Calculated properties

Crystal	Symmetry	Method	Result	experiment
(001)-oriented CuPt(CN)$_4$ surface	#63	the study of adsorption in HSE06 (starting from r2SCAN+rVV10's structures)	adsorption energy of CO by HSE06 0.00 eV	-
LaNiP	#194	DFT (r2SCAN)	density 6.60 g/cm³; energy above competing phases 11 meV/atom; cohesive energy 5.26 eV/atom; states at Fermi level 0.50 per eV per atom	-
ordered Rb$_{1.5}$Na$_{0.5}$RuO$_4$	#164	r2SCANh	volume 17.9 Å³/atom	-
half-Heusler TiPtSn	F-43m	r2SCAN+rVV10	volume 19.6 Å³/atom	volume 19.48 Å³/atom (diffraction)
(310)-oriented γ-Mg$_2$GeO$_4$ surface	-	r2SCAN+U	surface energy 1.86 J/m2	-
BaLaTe$_4$	#51	DFT (r2SCAN)	bulk modulus 41 GPa	-
Ga$_5$As$_3$Te$_3$	#7	r2SCAN+rVV10	density 5.51 g/cm³; energy above competing phases 13 meV/atom; cohesive energy 3.28 eV/atom	-
Mg$_2$Ga$_2$SeS$_4$	#164	r2SCAN+rVV10	volume 20.6 Å³/atom	-